Calculated properties

When NiTa2O6 (P42/mnm) is measured, the volume is 11.33 Å³/atom (diffraction).
Task: estimate the r2SCAN meta-GGA result for NiTa₂O₆ (nickel tantalate) (Cmmm) (remark: not the ground state).
Answer: cell volume per atom 11 Å^3/atom

Q: What does BEEF-vdW give for LiNbO3-type zinc tin trioxide (R3c) (biaxially strained by +1.5% in the (112̄0) plane)?
A: The cell volume per atom is 12 Å^3/atom.

Q: What does r2SCAN meta-GGA give for BiP (R-3m) (at 0.5 GPa)?
A: The cell volume per atom is 27 Å^3/atom.

Q: What does MACE-MPA-0 (machine-learned potential) give for C2 Si1 Sn1 Ti4 (P6̄m2) (uniaxial strain ∥ [112̄0]: +1%)?
A: The cell volume per atom is 14 Å^3/atom.

Q: What does PET-OMAD-S (machine-learned potential) give for Pb4 S2 Sn1 Te3 (I4mm) (biaxially strained by -1.6% in the (001) plane)?
A: The cell volume per atom is 29 Å^3/atom.

Q: What does CHGNet 0.3.0 (machine-learned potential) give for cubic Laves phase uranium dialuminide (uniaxial strain ∥ [001]: +2%)?
A: The cell volume per atom is 19 Å^3/atom.

Q: What does optB88-vdW give for W2Ru5Ir (Amm2)?
A: The cell volume per atom is 14 Å^3/atom.

Task: estimate the DFT (PBEsol) result for Hf3 N6 Sc2 Y1 (C2/m) (biaxially strained by +2% in the (010) plane).
Answer: cell volume per atom 12 Å^3/atom